DFT results

Calculations on orthorhombic LiInSeS in Pmm2, no. 25 with hybrid DFT (HSE06) yield a calculated E_g^dir of 2.29 eV, a density of 3.97 g/cc and a ΔE vs. competing phases of 11 meV/atom. Calculations on cubic MgSiF6 in Fm-3m, no. 225 with hybrid DFT (HSE06) yield a calculated E_g^dir of 10.02 eV. With hybrid DFT (HSE06), we obtain for tetragonal KLiS in P4/nmm, no. 129 a calculated E_g^dir of 4.20 eV. With hybrid DFT (HSE06), we obtain for Y2O2(SO4) in C2/c a calculated E_g^dir of 7.07 eV. With HSE06+D3, we obtain for monoclinic In(NH3)(NH2)F2 in Cm, no. 8 a calculated E_g^dir of 4.61 eV, a density of 3.31 g/cc and a ΔE vs. competing phases of 26 meV/atom. Calculations on orthorhombic Ba2HgAs2 in Ibam, no. 72 with hybrid DFT (HSE06) yield a calculated E_g^dir of 1.06 eV. Calculations on tetragonal ordered Sr0.5Ca0.5S2 in I422, no. 97 with HSE06+D3 yield a calculated E_g^dir of 2.97 eV, a density of 3.31 g/cc and a ΔE vs. competing phases of 26 meV/atom. Calculations on monoclinic Ba3CaMoO7 in P2_1, no. 4 with hybrid DFT (HSE06) yield a calculated E_g^dir of 3.44 eV. Calculations on monoclinic CaIn2O4 in C2/m, no. 12 with DFT (r2SCAN) yield a calculated E_g^dir of 2.85 eV. Experiment gives CaIn2O4 (orthorhombic, Pnma) a band gap of 3.88 eV (powder, diffuse reflectance). With hybrid DFT (HSE06), we obtain for monoclinic CaSiHF7 in Cm, no. 8 a calculated E_g^dir of 9.73 eV. With hybrid DFT (HSE06), we obtain for rhombohedral LuCuO2 in R-3m, no. 166 a calculated E_g^dir of 4.08 eV. Calculations on rhombohedral Mg3TeO6 in R3, no. 146 with hybrid DFT (HSE06) yield a calculated E_g^dir of 5.30 eV, a density of 4.67 g/cc and a ΔE vs. competing phases of 16 meV/atom. When Mg3TeO6 (R-3) is measured, the density is 4.45 g/cm³ (single crystal, X-ray density, X-ray diffraction). With hybrid DFT (HSE06), we obtain for rhombohedral NaSbTe2 in R-3m, no. 166 a calculated E_g^dir of 1.45 eV. In the lab, NaSbTe2 (alloy, Fm-3m) shows a band gap of 0.47 eV. Calculations on orthorhombic CaCu2SiSe4 in I222, no. 23 with hybrid DFT (HSE06) yield a calculated E_g^dir of 0.99 eV. With DFT (r2SCAN), we obtain for orthorhombic Ca2TiO4 in Pbam, no. 55 (NSP calculation) a calculated E_g^dir of 3.10 eV. With hybrid DFT (HSE06), we obtain for Sr2GeS4 in P21/m a calculated E_g^dir of 3.48 eV.